DFT results

As measured, SnO (P4/nmm) has an ionisation energy of 4.65 eV (film, p-type, measured in air, photoelectron spectroscopy in air). According to r2SCAN+D3(BJ), a sheet of alpha-SnO (P4/nmm) (2 layers) has an ionization potential (IP) of 4.70 eV.
According to PBE, the (001) surface of PdTe2 (#205) (6.6 Å film) has an ionization potential (IP) of 4.87 eV.
At the r2SCAN level, the (001) surface of InGaAlN3 (#4) (9.8 Å film) shows an ionization potential (IP) of 6.30 eV.
According to PBEsol, a free-standing 2D crystal of HfSe2 has an ionization potential (IP) of 5.46 eV.
At the PBE0@PBE level, the (100) surface of GaAl4P3As2 (Imm2) (4.0 Å film) shows an ionization potential (IP) of 6.61 eV.
At the HSE06 level, a free-standing 2D crystal of MoSTe (#160) (1 layer) (remark: doubtful) shows an ionization potential (IP) of 6.32 eV.
In the lab, SiO2 (amorphous) shows an ionisation energy of 9.4 eV. According to PBEsol, the (100) surface of α-cristobalite SiO2 (7.6 Å film) has an ionization potential (IP) of 7.98 eV.
According to PBE, a free-standing 2D crystal of ScBiSb2Se2Te4 has an ionization potential (IP) of 5.26 eV.
As measured, GaTe (C2/m) has an ionisation energy of 4.95 eV. At the HSE06 level, a free-standing 2D crystal of epsilon-GaTe (1 layer) shows an ionization potential (IP) of 5.72 eV.
At the PBEsol level, the (11-20) surface of MgCd2SeTe2 (#156) (6.7 Å film) shows an ionization potential (IP) of 5.47 eV.
At the r2SCAN level, the (100) surface of Te2Se (C2) (10.8 Å film) shows an ionization potential (IP) of 4.85 eV.
According to PBE+D3(BJ), a free-standing 2D crystal of ordered MoSe1.75S0.25 (#160) (2 layers) (remark: doubtful) has an ionization potential (IP) of 4.94 eV.
According to LDA, the (11-20) surface of Cd3SeTe2 (#156) (6.7 Å film) has an ionization potential (IP) of 5.49 eV.
At the PBE level, the (110) surface of GeSiO4 (C2221) (10.1 Å film) shows an ionization potential (IP) of 8.36 eV.
Measurements on GeS0.5Se0.5 (alloy, Pnma) find an ionisation energy of 5.6 eV (XPS). According to LDA, a free-standing 2D crystal of ordered GeS0.5Se0.5 (#26) (2 layers) (remark: doubtful) has an ionization potential (IP) of 4.83 eV.
According to WC, the (0001) surface of Y2O3 (#167) (10.0 Å film) has an ionization potential (IP) of 3.47 eV.
At the r2SCAN level, the (010) surface of α-V2O5 (11.6 Å film) shows an ionization potential (IP) of 6.90 eV.
At the PBE+D3(BJ) level, a sheet of Sb4S3Se3 (Pmc21) (1 layer) (remark: doubtful) shows an ionization potential (IP) of 5.33 eV.
At the PBE+D3(BJ) level, a free-standing 2D crystal of ordered W0.5Mo0.5S2 (#59) (2 layers) shows an ionization potential (IP) of 5.34 eV.
According to PBE+D3(BJ), the (11-20) surface of ordered In0.8Ga0.2Sb (#160) (4.6 Å film) has an ionization potential (IP) of 4.82 eV.
According to r2SCAN, a free-standing 2D crystal of ordered In0.5Ga0.5Se (remark: doubtful) has an ionization potential (IP) of 5.52 eV.
At the LDA level, the (010) surface of MgCd2C3N6 (#12) (10.3 Å film) shows an ionization potential (IP) of 5.34 eV.
According to LAK, the (11-20) surface of ordered PbSe0.5Te0.5 (#166) (8.9 Å film) has an ionization potential (IP) of 4.85 eV.
According to r2SCAN, the (11-20) surface of CuYOS (#160) (11.4 Å film) has an ionization potential (IP) of 4.01 eV.